{"compound": "Sr3Sc2Cu2O5Se2", "space_group": "I4/mmm", "system": "S substituting for Se, 1 in 4", "lab value": "undoped Sr3Sc2Cu2O5Se2 (I4/mmm): band gap = 2.9 eV", "method": "DFT-PBEsol", "theoretical widest gap near the Fermi level [eV]": 1.655, "theoretical gap between filled and empty levels [eV]": 1.655}
{"compound": "hexagonal WO3", "space_group": "P6/mmm", "system": "Mn substituting for W, 11.1% Mn", "lab value": "WO3 (P6/mmm): band gap = 2.81 eV (nanostructure, UV-vis diffuse reflectance)", "method": "SCAN+rVV10", "theoretical widest gap near the Fermi level [eV]": 0.396, "theoretical gap between filled and empty levels [eV]": 0.000}
{"compound": "galena (PbS)", "space_group": "#225", "lab value": "band gap = 0.41 eV (powder, diffuse reflectance)", "method": "DFT-HSE06", "theoretical widest gap near the Fermi level [eV]": 0.767, "theoretical gap between filled and empty levels [eV]": 0.767}
{"compound": "O₈Ta₂Zn₃", "space_group": "#15", "system": "B on the Zn site (site 2 of 2), 1/6 substitution", "lab value": "undoped O8Ta2Zn3 (C2/c): band gap = 4.5 eV (powder, UV-Vis diffuse reflectance)", "method": "GW (G0W0 from r2SCAN)", "theoretical widest gap near the Fermi level [eV]": 3.551, "theoretical gap between filled and empty levels [eV]": 1.359}
{"compound": "CsH4AlO2F4", "space_group": "C2/c", "system": "neutral H vacancy (site 2 of 2), 24-atom cell", "method": "HSE06+SOC", "theoretical widest gap near the Fermi level [eV]": 4.889, "theoretical gap between filled and empty levels [eV]": 3.562, "net spin moment of the cell [μB]": 1, "largest orbital moment on one atom, in size [μB]": 0.007}
{"compound": "BO₃Sb", "system": "two-dimensional (2D) nanosheet", "method": "HISS", "theoretical widest gap near the Fermi level [eV]": 5.665, "theoretical gap between filled and empty levels [eV]": 5.665}
{"compound": "BGaP₂", "space_group": "#26", "system": "neutral vacant B site, 32-atom supercell", "method": "r2SCAN+D3(BJ)-ATM", "theoretical widest gap near the Fermi level [eV]": 0.204, "theoretical gap between filled and empty levels [eV]": 0.000}
{"compound": "Na4UO5", "space_group": "I4/m", "method": "TASK", "theoretical widest gap near the Fermi level [eV]": 2.674, "theoretical gap between filled and empty levels [eV]": 2.674}
{"compound": "AsNOTh₂", "space_group": "#156", "method": "DFT-HSE06", "theoretical widest gap near the Fermi level [eV]": 1.549, "theoretical gap between filled and empty levels [eV]": 1.549}
{"compound": "Rb₃S₂Se₂Ta", "space_group": "#42", "system": "neutral Xe in an interstitial position, 32-atom supercell", "method": "TM", "theoretical widest gap near the Fermi level [eV]": 2.444, "theoretical gap between filled and empty levels [eV]": 2.444}
{"compound": "OZn", "system": "Te on the Zn site, with 12.5% tellurium", "lab value": "undoped OZn (P63mc): band gap = 3.37 eV (300 K)", "method": "DD-RSH-CAM", "remark": "doubtful", "theoretical widest gap near the Fermi level [eV]": 2.678}
{"compound": "AlAsGa₄Sb₄", "space_group": "#8", "method": "evGW@r2SCAN", "theoretical widest gap near the Fermi level [eV]": 1.008, "theoretical gap between filled and empty levels [eV]": 1.008}
{"compound": "MoO₄Zn", "space_group": "#14", "system": "vanadium on the Mo site, 1/4 substitution", "lab value": "undoped MoO4Zn (wolframite, P2/c): band gap = 3.22 eV", "method": "DFT-HSE06", "theoretical widest gap near the Fermi level [eV]": 3.969, "theoretical gap between filled and empty levels [eV]": 1.285, "net spin moment of the cell [μB]": 1, "largest spin moment on one atom [μB]": 0.426}
{"compound": "CuSTeY", "space_group": "#166", "system": "Ag on the Cu site, with 12.5% silver", "method": "DFT-HSE06", "theoretical widest gap near the Fermi level [eV]": 2.009, "theoretical gap between filled and empty levels [eV]": 2.009}
{"compound": "Cu2CdSnSTe3", "space_group": "Cm", "system": "Cl substituting for Te (site 2 of 2), 1 in 12", "method": "DFT (LDA)", "theoretical widest gap near the Fermi level [eV]": 0.393, "theoretical gap between filled and empty levels [eV]": 0.000}
{"compound": "Ba3Ti2MnO9", "space_group": "P-3m1", "system": "neutral Ti-on-Ba antisite (site 1 of 2), 45-atom cell", "method": "DFT-r2SCAN", "remark": "doubtful: the cell's symmetry or starting geometry may have kept it from a lower structure", "theoretical widest gap near the Fermi level [eV]": 1.795, "theoretical gap between filled and empty levels [eV]": 0.000}
{"compound": "Al₃AsInSb₃", "space_group": "#6", "system": "neutral As antisite on the Sb site (next to 4 Al), 32-atom supercell", "method": "DFT-HSE06", "theoretical widest gap near the Fermi level [eV]": 0.804, "theoretical gap between filled and empty levels [eV]": 0.804}
{"compound": "BSi2P", "space_group": "I-42d", "system": "Sn substituting for P, 1 in 16", "method": "DFT-HSE06", "theoretical widest gap near the Fermi level [eV]": 0.694, "theoretical gap between filled and empty levels [eV]": 0.000}
{"compound": "stibnite S₃Sb₂", "lab value": "band gap = 1.78 eV (direct)", "method": "DFT-PBEsol", "theoretical widest gap near the Fermi level [eV]": 1.204, "theoretical gap between filled and empty levels [eV]": 1.204}
{"compound": "CdZn3S2Te2", "space_group": "P-4m2", "method": "HISS", "theoretical widest gap near the Fermi level [eV]": 2.248, "theoretical gap between filled and empty levels [eV]": 2.248}
{"compound": "InN₄Sc₂Y", "space_group": "#65", "system": "neutral In antisite on the Sc site, 32-atom supercell", "method": "DD-RSH-CAM", "theoretical widest gap near the Fermi level [eV]": 2.230, "theoretical gap between filled and empty levels [eV]": 2.230}
{"compound": "BaO₈P₂Th", "space_group": "#15", "system": "Ge on the P site, 1/8 substitution", "method": "DFT-PBEsol", "theoretical widest gap near the Fermi level [eV]": 5.088, "theoretical gap between filled and empty levels [eV]": 0.166}
{"compound": "Cd₆HgS₆Se", "space_group": "#160", "system": "neutral vacant S site (site 2 of 6), 42-atom supercell", "method": "DFT-PBEsol", "theoretical widest gap near the Fermi level [eV]": 0.478, "theoretical gap between filled and empty levels [eV]": 0.478}
{"compound": "AlGaSe₃", "system": "two-dimensional (2D) nanosheet", "method": "HSE12s", "theoretical widest gap near the Fermi level [eV]": 2.568, "theoretical gap between filled and empty levels [eV]": 2.568}
{"compound": "Cd₅S₅TeZn", "space_group": "#8", "system": "In on the Cd site (site 2 of 5), with 6.67% indium", "method": "DFT-r2SCAN", "theoretical widest gap near the Fermi level [eV]": 0.813, "theoretical gap between filled and empty levels [eV]": 0.000}
{"compound": "GeHf₃O₈", "space_group": "#121", "system": "Si on the Ge site, 1/4 substitution", "method": "r2SCAN0", "theoretical widest gap near the Fermi level [eV]": 7.392, "theoretical gap between filled and empty levels [eV]": 7.392}
{"compound": "Hf₃S₄Se₆Ti₂", "system": "Ga on the Ti site (next to 1 S and 5 Se) in a sheet, 1/4 substitution", "method": "DFT-HSE06", "theoretical widest gap near the Fermi level [eV]": 0.996, "theoretical gap between filled and empty levels [eV]": 0.000}
{"compound": "chalcopyrite CuInS₂", "system": "Ir on the Cu site, 1/8 substitution", "lab value": "undoped CuInS2 (chalcopyrite, I-42d): band gap = 1.5 eV (298 K)", "method": "DFT-HSE06", "remark": "doubtful: a hybrid seldom loses a moment, so this one has probably kept a false state from its start", "theoretical widest gap near the Fermi level [eV]": 0.601, "theoretical gap between filled and empty levels [eV]": 0.000, "net spin moment of the cell [μB]": 0.000, "largest spin moment on one atom [μB]": 0.001}
{"compound": "I₆RuZr", "space_group": "#157", "method": "SCAN+rVV10", "theoretical widest gap near the Fermi level [eV]": 1.516, "theoretical gap between filled and empty levels [eV]": 1.516}
{"compound": "BrF₂Rb", "space_group": "#166", "system": "Cs on the Rb site, with 25% cesium", "method": "revM11", "theoretical widest gap near the Fermi level [eV]": 9.982, "theoretical gap between filled and empty levels [eV]": 9.982}
{"compound": "triclinic CaGe₂O₅", "method": "HISS", "theoretical widest gap near the Fermi level [eV]": 5.950, "theoretical gap between filled and empty levels [eV]": 5.950}
{"compound": "BN", "space_group": "F-43m", "system": "Cd substituting for B, 1 in 27", "lab value": "undoped BN (zincblende, F-43m): band gap = 6.4 eV (300 K, indirect)", "method": "DFT-HSE06", "theoretical widest gap near the Fermi level [eV]": 4.238, "theoretical gap between filled and empty levels [eV]": 0.000, "net spin moment of the cell [μB]": 1, "largest spin moment on one atom [μB]": 0.135}